First-principles data

Task: estimate the SevenNet-l3i5+D3(BJ) (machine-learned potential) result for ZnSnO₂ (No. 8).
Answer: energy of formation -1.26 eV per atom

Task: estimate the GGA-PBEsol result for hcp Cu.
Answer: density of states within about 0.2 eV of the Fermi level 0.313 states/eV per atom and mean Fermi velocity 9.942 10⁵ m/s

Q: What does GGA-PBEsol give for the (112̄0) face of Ga₂Al₃As₄Sb (No. 160) (6.1 Å film)?
A: The electron affinity is 4.99 eV.

Task: estimate the GGA-PBE result for the (001) face of columbite TiO₂ (12.2 Å film).
Answer: ionization potential 6.87 eV
Experimentally, TiO2 (P42/mnm) has an ionisation energy of 7.57 eV (single crystal, (001) face, UPS work function plus XPS valence-band edge).

Q: What does HSEsol give for the (111) face of Cs₂SnCl₆ (No. 225) (5.8 Å film)?
A: The ionization potential is 7.79 eV.

Q: What does GGA-PBEsol give for a substitutional cadmium impurity at the indium site (site 4 of 4) in In₂GaP₂As (No. 156) (1 in 12) (remark: doubtful)?
A: The substitution energy is 0.85 eV.

Task: estimate the AM05 result for SiO2 (I-4) (remark: doubtful: it includes the strain energy of another functional's geometry).
Answer: energy of formation -2.62 eV per atom
In experiments on SiO2 (amorphous, vitreous), the formation enthalpy is -903.49 kJ/mol (298 K).

Task: estimate the PBE+D3(BJ) result for a 2D sheet of MoSSe (No. 6) (2 layers).
Answer: cleavage energy 0.58 J/m²